First-principles data

When Ba3STeSe [P2/m] (1 + 1 superlattice) is calculated with WC, the direction-averaged hole mass mh (harmonic mean) is 0.359 m_e.

We ran PBEsol on Cd4SSeTe2 [I-4] and found that its direction-averaged hole mass mh (harmonic mean) is 0.171 m_e.

We ran r2SCAN on Bi2TaNbO8 [P2] ((1,1) superlattice) and found that its direction-averaged hole mass mh (harmonic mean) is 0.865 m_e.

We ran PBEsol on CsRbC2N2 [Pc] ((2,2) superlattice) and found that its direction-averaged hole mass mh (harmonic mean) is 2.697 m_e, its VRH shear modulus G is 5.66 GPa, its Young's modulus (Voigt–Reuss–Hill average) is 15.23 GPa, its median optical excitation energy is 10.07 eV, its νH is 0.347 and its longitudinal sound velocity vl (polycrystalline) is 2.710 km/s.

When In3GaSe2S2 [Pm] is calculated with MS0, the direction-averaged hole mass mh (harmonic mean) is 0.409 m_e.

We ran PBEsol on ordered InBr0.5Cl0.5 [Pmmn] ((4,4) superlattice) (remark: doubtful) and found that its direction-averaged hole mass mh (harmonic mean) is 0.252 m_e.

When Cs2Tl2NiPdSe4 [Pmm2] (1 + 1 superlattice) is calculated with r2SCAN+rVV10 (remark: doubtful), the direction-averaged hole mass mh (harmonic mean) is 0.815 m_e.

When 3R-silver indium oxide is calculated with r2SCAN+D4 (remark: doubtful), the direction-averaged hole mass mh (harmonic mean) is 1.289 m_e.

We ran PBEsol+D3(BJ) on CaMgPN3 [Cm] ((1,1) superlattice) and found that its direction-averaged hole mass mh (harmonic mean) is 2.836 m_e.

We ran HSE06 on LaYAl2O6 [P4/mmm] ((1,1) superlattice) (remark: doubtful) and found that its direction-averaged hole mass mh (harmonic mean) is 0.810 m_e.

When CuAgP2N4 [I-4] ((1,1) superlattice) is calculated with LDA (remark: doubtful), the direction-averaged hole mass mh (harmonic mean) is 2.320 m_e.

When NaRhSe2 [R-3m] is calculated with r2SCAN, the direction-averaged hole mass mh (harmonic mean) is 1.632 m_e.

When ordered Al0.5In0.5Se [Pmmn] ((2,2) superlattice) is calculated with r2SCAN, the direction-averaged hole mass mh (harmonic mean) is 0.176 m_e.

When Cs2LaScCd2S6 [Amm2] ((2,2) superlattice) is calculated with r2SCAN (remark: doubtful: two programs disagree under PBEsol), the direction-averaged hole mass mh (harmonic mean) is 1.637 m_e.

We ran PBEsol on SnSeS [I212121] ((1,1) superlattice) (remark: doubtful: it relaxed to a cell whose proportions differ from the given one's by over 8%) and found that its direction-averaged hole mass mh (harmonic mean) is 0.425 m_e.

We ran EV93 on CuAgC4N6 [Amm2] ((2,2) superlattice) (remark: doubtful) and found that its direction-averaged hole mass mh (harmonic mean) is 5.032 m_e.

We ran PBEsol on In3Ga3P4As2 [C222] ((1,1) superlattice) and found that its direction-averaged hole mass mh (harmonic mean) is 0.112 m_e.

We ran r2SCAN+D3(BJ) on Cs2CAs2 [C2/m] (remark: doubtful) and found that its direction-averaged hole mass mh (harmonic mean) is 1.369 m_e.

We ran r2SCAN on zinc-blende ZnSe [F-43m] and found that its direction-averaged hole mass mh (harmonic mean) is 0.279 m_e. As measured, it has a hole mass of 0.6 m_e (zincblende).

When delafossite AgAlO2 [R-3m] is calculated with r2SCAN (remark: doubtful: two programs disagree under PBEsol), the direction-averaged hole mass mh (harmonic mean) is 1.173 m_e.

When ZrTiCl4Br4 [P2] ((1,1) superlattice) is calculated with r2SCAN+D3(BJ) (remark: doubtful), the direction-averaged hole mass mh (harmonic mean) is 1.560 m_e.

We ran AM05 on 3R-copper aluminum oxide (remark: doubtful) and found that its direction-averaged hole mass mh (harmonic mean) is 2.370 m_e. When it is measured, the hole mass is 0.9 m_e (delafossite 3R, single crystal, in the basal plane, 300 K, ARPES).

We ran vdW-DF-cx on Ba4SbBiO [I4mm] and found that its direction-averaged hole mass mh (harmonic mean) is 0.229 m_e.

When SrMgPH [P-6m2] is calculated with PBEsol, the direction-averaged hole mass mh (harmonic mean) is 0.360 m_e, the VRH shear modulus G is 35.75 GPa, the Young's modulus (Voigt–Reuss–Hill average) is 88.29 GPa, the ω_max(Γ) of the simulation cell is 863.2 1/cm, the νH is 0.235 and the longitudinal sound velocity vl (polycrystalline) is 5.570 km/s.

We ran r2SCAN on CsKBa2Sb2 [P-3m1] ((1,1) superlattice) and found that its direction-averaged hole mass mh (harmonic mean) is 0.205 m_e, its VRH shear modulus G is 14.29 GPa, its Young's modulus (Voigt–Reuss–Hill average) is 35.39 GPa, its νH is 0.238, its longitudinal sound velocity vl (polycrystalline) is 2.985 km/s and its shear sound speed (polycrystalline) is 1.750 km/s.

We ran r2SCAN+rVV10 on Lu2H2ClI3 [P3m1] and found that its direction-averaged hole mass mh (harmonic mean) is 1.060 m_e.

We ran SOGGA on BaMgSbH [P4/nmm] and found that its direction-averaged hole mass mh (harmonic mean) is 0.355 m_e.

When ZrSnO4 [P-421m] ((2,2) superlattice) is calculated with r2SCAN, the direction-averaged hole mass mh (harmonic mean) is 1.763 m_e.

We ran PBEsol on KRbGd2Se2S2 [Pm] (2 + 2 superlattice) and found that its direction-averaged hole mass mh (harmonic mean) is 0.421 m_e, its VRH shear modulus G is 25.06 GPa, its Young's modulus (Voigt–Reuss–Hill average) is 62.35 GPa, its maximum spin magnetic moment on a single atom is 6.929 μB, its νH is 0.244 and its longitudinal sound velocity vl (polycrystalline) is 3.885 km/s.

We ran r2SCAN on LaYZn2As2O2 [P21/m] ((2,2) superlattice) (remark: doubtful) and found that its direction-averaged hole mass mh (harmonic mean) is 0.358 m_e.

When Na2SrCaSb2 [P-4m2] ((3,3) superlattice) is calculated with PBEsol (remark: doubtful), the direction-averaged hole mass mh (harmonic mean) is 3.911 m_e.

We ran PBEsol on MgMnMo2O8 [P-1] ((2,2) superlattice) (remark: not the ground state; doubtful) and found that its direction-averaged hole mass mh (harmonic mean) is 1.177 m_e.